DFT results

Crystal	Symmetry	Theory	Result	observed
scheelite-type SrMoO4	I41/a	DFT (r2SCAN)	C11 124 GPa; C12 61.6 GPa; C13 46.5 GPa; C33 108 GPa; C44 36.0 GPa; C66 46.0 GPa	C11 = 115.4 GPa (tetragonal), C12 = 62 GPa (tetragonal, single crystal, 298 K), C13 = 44.4 GPa (tetragonal), C33 = 104 GPa (ultrasound velocities), C44 = 34.9 GPa (tetragonal, single crystal, 298 K), C66 = 42 GPa (tetragonal, single crystal, 298 K)
tetragonal TiV4Mo3	P4/mmm	DFT (r2SCAN)	magnetic moment per atom 0.27 μ_B/atom	-
CsCl-type GdRh	-	DFT (r2SCAN)	V/N 20.5 Å^3/atom	volume = 20.27 Å³/atom (diffraction)
monoclinic SrPt2Al3	C2/m	DFT (r2SCAN)	V/N 20.1 Å^3/atom	-
orthorhombic BaLa2Ti3O10	Cmcm	DFT (r2SCAN)	shortest Ti–O distance 1.75 Å; shortest La–O distance 2.44 Å; shortest Ba–O distance 2.67 Å	-
double perovskite Nd2MgIrO6	-	DFT (r2SCAN)	net moment of the non-4f electrons 0.00 μB per formula unit	-
monoclinic Ba2LaInSe4	P2/m	r²SCAN+rVV10	me*[010] 0.35 m0; electron effective mass along [101] 0.36 m0; electron effective mass me* at 2° to [10−1] 3.4 m0	-
triclinic C16H16NO2Ru	P-1	r²SCAN+rVV10	splitting of the top two valence bands 0.77 eV	-